Calculated properties

Q: What does PBEsol give for BaAg2S2 (space group P-3m1)?
A: The average volume per atom is 22.8 Å³ per atom.
In the lab, BaAg2S2 (P-3m1) shows a volume of 23.97 Å³/atom (diffraction).

Task: estimate the r2SCAN result for Ba2SeTe (space group P4/mmm).
Answer: crystal density 4.930 g/cc, ⟨dNN⟩ 3.434 Å, a-axis lattice constant 4.857 Å, unit cell dimension c 6.872 Å and mean distance between the barium site and the 6 closest atoms 3.435 Å

Task: estimate the PBEsol result for Cr₂PdNi₃P₃ (space group Amm2, No. 38).
Answer: compression modulus 187 GPa

Q: What does HSE06 give for CSi₃ (space group P6̄m2, No. 187) (+2.25% equibiaxial strain in (0001))?
A: The calculated energy band gap is 0.00 eV.

Q: What does PBEsol give for TiRh₂Pd (space group P4/mmm, No. 123)?
A: The formation enthalpy is -0.62 eV per atom.

Task: estimate the r2SCAN+D3(BJ)-ATM result for In₅Ga₂P₅As₂ (space group R3m, No. 160) (-0.75% equibiaxial strain in (0001)).
Answer: strain energy 1.305 meV/atom and average in-plane stress (tensile positive) -1.144 GPa

Task: estimate the MS-PBEl result for Ti₂CoAl₃ (space group R3̄m, No. 166).
Answer: average volume per atom 14.8 Å³ per atom

Task: estimate the HSE06 result for KCuAl2Se4 (space group I-4).
Answer: crystal density 3.816 g/cc, ⟨dNN⟩ 2.500 Å, a-axis lattice constant 6.412 Å, unit cell dimension c 10.00 Å and mean distance between the potassium site and the 4 closest atoms 3.038 Å

Q: What does HSE06 give for nickel trialuminide (space group C2/m, No. 12) (+2% uniaxial deformation along [100]) (remark: doubtful: it relaxed to a cell whose proportions differ from the given one's by over 8%)?
A: The near-Fermi-level density of states (DOS, window half-width ≈ 0.2 eV) is 0.324 states/eV per atom, the average band velocity magnitude at EF is 8.379 10⁵ m/s, the strain energy is 2.803 meV/atom and the σ_uniaxial (tensile > 0) is 2.241 GPa.

Task: estimate the EAM (force field) result for PtAl₇ (space group Fm3̄m, No. 225).
Answer: average volume per atom 15.7 Å³ per atom

Task: estimate the r2SCANh result for Ca₆Ge₂O (space group Fm3̄m, No. 225).
Answer: calculated energy band gap 0.97 eV

Task: estimate the HSE06 result for Ta₃Nb₃Pt₂ (space group R32, No. 155) (remark: doubtful: the average over energy may be far from the value at the Fermi level itself, and can even change the other way).
Answer: near-Fermi-level density of states (DOS, window half-width ≈ 0.2 eV) 0.777 states/eV per atom

Q: What does SCAN give for WCuAl₄ (space group I4/mmm, No. 139)?
A: The near-Fermi-level density of states (DOS, window half-width ≈ 0.2 eV) is 0.140 states/eV per atom.

Task: estimate the r2SCAN result for MgCd₅S₂Te₄ (space group P3m1, No. 156).
Answer: calculated energy band gap 0.68 eV

Q: What does MS1 give for Ba₂ZnAs₂ (space group Ibam, No. 72)?
A: The formation enthalpy is -1.04 eV per atom.

Q: What does PBEsol give for Ti₂TaV₃C₄ (space group C2, No. 5) (remark: doubtful: it relaxed to a cell whose proportions differ from the given one's by over 8%)?
A: The average volume per atom is 11.3 Å³ per atom.